DFT results

Q: What does vdW-DF3-opt2 give for cubic Cs$_{2}$KMnF$_{6}$?
A: The average volume per atom is 18 Å^3/atom.

Q: What does PET-OMat (a learned potential that was trained on PBE), at its own relaxed structure and not DFT's give for Heusler Co$_{2}$TiSn?
A: The average volume per atom is 14 Å^3/atom.
Measurements on it find a volume of 14.02 Å³/atom (diffraction).

Q: What does GGA-PBE give for cubic perovskite cesium lead chloride?
A: The average volume per atom is 38 Å^3/atom.
Experimentally, CsPbCl3 (Pm-3m) has a volume of 35.22 Å³/atom (diffraction).

Task: estimate the AM05 result for rutile-type nickel fluoride.
Answer: average volume per atom 11 Å^3/atom
Experiment gives NiF2 (P42/mnm) a volume of 11.11 Å³/atom (diffraction).

Task: estimate the SCAN result for MnWO4 [P2/c].
Answer: average volume per atom 11 Å^3/atom
Experiment gives MnWO4 (P2/c) a volume of 11.58 Å³/atom (diffraction).

Task: estimate the vdW-DF2 result for lanthanum oxybromide [P4/nmm, tetragonal].
Answer: average volume per atom 24 Å^3/atom
In the lab, it shows a volume of 21.31 Å³/atom (diffraction).

Task: estimate the revPBE result for lanthanum hafnate pyrochlore.
Answer: average volume per atom 15 Å^3/atom

Task: estimate the vdW-DF-cx result for β-potassium chromate.
Answer: average volume per atom 17 Å^3/atom
In the lab, K2CrO4 (Pnma) shows a volume of 16.84 Å³/atom (diffraction).

Task: estimate the r²SCANh result for scacchite (manganese(II) chloride).
Answer: average volume per atom 24 Å^3/atom

Task: estimate the GGA-PBE result for CsTmCdTe$_{3}$ [Cmcm, orthorhombic].
Answer: average volume per atom 39 Å^3/atom
As measured, it has a volume of 36.54 Å³/atom (293 K, diffraction).

Q: What does r²SCAN+D3 give for Tl$_{2}$Hg$_{3}$Se$_{4}$ [C2/c, monoclinic]?
A: The average volume per atom is 28 Å^3/atom.
In the lab, it shows a volume of 27.26 Å³/atom (293 K, diffraction).

Q: What does HSE06+D3 give for lithium perchlorate [Pnma, orthorhombic]?
A: The average volume per atom is 12 Å^3/atom.
As measured, LiClO4 (Pnma) has a volume of 11.91 Å³/atom (173 K, diffraction).